compound  symmetry  system  method  atomic volume [Å³ per atom]  observed
TlSc5O8  C2/m  -  r2SCAN  13.7  -
CaCdHf2O6  Pmc21  -  r2SCAN  12.6  -
Mg3Sc2Al8Te8S10  R-3m  -  r2SCAN  26.7  -
W12FeAl  Cmmm  -  r2SCAN  15.6  -
Ti2BC  Pmmm  no spin  r2SCAN  10.5  -
Zr2TcAl3  P63/mmc  -  r2SCAN  17.4  -
RbZn3GaS5  C2/c  -  r²SCANh  22.4  -
Au2Nb4N3  R-3m  -  r2SCAN  13.1  -
VNi3  P63/mmc  -  r2SCAN  10.9  VNi3 (I4/mmm): volume 11.31 Å³/atom (diffraction)
Y3As2Se  Immm  -  r2SCAN  24.4  -
CsSi3BP4  P1  -  vdW-DF-cx  23.0  -
KGd2H2S2  R-3m  -  r2SCAN  20.3  -
LiAgGa2O4  P63/mmc  -  r2SCAN  10.3  -
zirconium nickel tin half-Heusler  -  -  r²SCAN+rVV10  18.9  volume 19.04 Å³/atom (diffraction)
Cr5O12  R-3  -  r²SCAN+U  14.6  -
MoAlSi  Fdd2  -  r²SCAN+rVV10  14.1  -
calcium indium sulfide  Cccm  -  r2SCAN  24.5  CaIn2S4 (Fd-3m): volume 22.33 Å³/atom (diffraction)
Sc2Hf5Nb3C10  P21/m  -  r2SCAN  12.1  -
TiPd4Zn3  Im-3m  -  r2SCAN  14.4  -
Re2MnB6  Cmcm  -  r2SCAN  8.6  -
ZnInAlO4  Cmcm  -  HSE06  11.5  -
rhombohedral lanthanum oxyfluoride  R-3m  -  r2SCAN  15.9  volume 15.96 Å³/atom (diffraction)
Sr2NiBON  P4/nmm  -  r²SCAN+rVV10  14.4  -
Co2IrPd6Pt  P4/mmm  -  r2SCAN  14.2  -